With EAM (force field), we obtain for Fe4PtNi3 (C2/m) (+2% biaxial strain in the (001) plane) a volume of 11.8 Å³ per atom.
With rSCAN, we obtain for GaAlP2 (P-4m2) a volume of 20.3 Å³ per atom.
With PET-OMat-S (machine-learned potential), we obtain for Si<sub>3</sub>CSn<sub>2</sub> (P3m1, #156) (+1.5% (0001) biaxial strain) a volume of 21.8 Å³ per atom.
Calculations on Cu3NbSe3S (R3m) (+2% biaxial strain in the (11-20) plane) with r²SCAN yield a volume of 22.8 Å³ per atom.
With PET-OMat-S (machine-learned potential), we obtain for the iron gallium nitride Fe<sub>3</sub>GaN (Pm-3m, #221) a volume of 10.3 Å³ per atom.
Calculations on the Pd-Ag-Au compound Pd<sub>2</sub>AgAu (Fm-3m, #225) with PET-OMat-S (machine-learned potential) yield a volume of 16.6 Å³ per atom.
With PBE+D3(BJ), we obtain for TaWS2Se2 (P3m1) a volume of 19.3 Å³ per atom.
Experiment gives unstrained Ba2NdSbO6 (Fm-3m) a volume of 15.59 Å³/atom (diffraction). With GGA-PBEsol, we obtain for Ba<sub>2</sub>NdSbO<sub>6</sub> (R-3, #148) (-2.4% uniaxial strain parallel to [0001]) a volume of 15.4 Å³ per atom.
With PET-OMAD-S (machine-learned potential), we obtain for Na2PbPBr (Cmmm) a volume of 28.3 Å³ per atom.
Calculations on the tantalum niobium carbide TaNbC (P3m1, #156) (-1.5% (0001) biaxial strain) with GGA-PBEsol yield a volume of 13.4 Å³ per atom.
In experiments on GaN (P63mc), the volume is 11.52 Å³/atom (diffraction). Calculations on rock-salt GaN (Fm-3m) with PET-OMat-S (machine-learned potential) yield a volume of 9.8 Å³ per atom.
With LDA, we obtain for the tantalum tungsten carbide TaWC<sub>2</sub> (C2/m, #12) (-1.5% (001) biaxial strain) a volume of 10.3 Å³ per atom.
With Stillinger-Weber (force field), we obtain for Cd<sub>6</sub>S<sub>2</sub>Se<sub>3</sub>Te (P31m, #157) (+1.2% uniaxial strain parallel to [0001]) a volume of 27.8 Å³ per atom.
Calculations on the Nb-Al compound NbAl (P4/mmm, #123) with r²SCAN yield a volume of 16.7 Å³ per atom.
Calculations on SnSiO<sub>4</sub> (Cmmm, #65) (-0.5% (001) biaxial strain) with PET-MAD-S 1.6 (machine-learned potential) yield a volume of 9.8 Å³ per atom.
Experimentally, VFe (Pm-3m) has a volume of 12.32 Å³/atom (diffraction). Calculations on B2 VFe with GGA-PBEsol yield a volume of 11.4 Å³ per atom.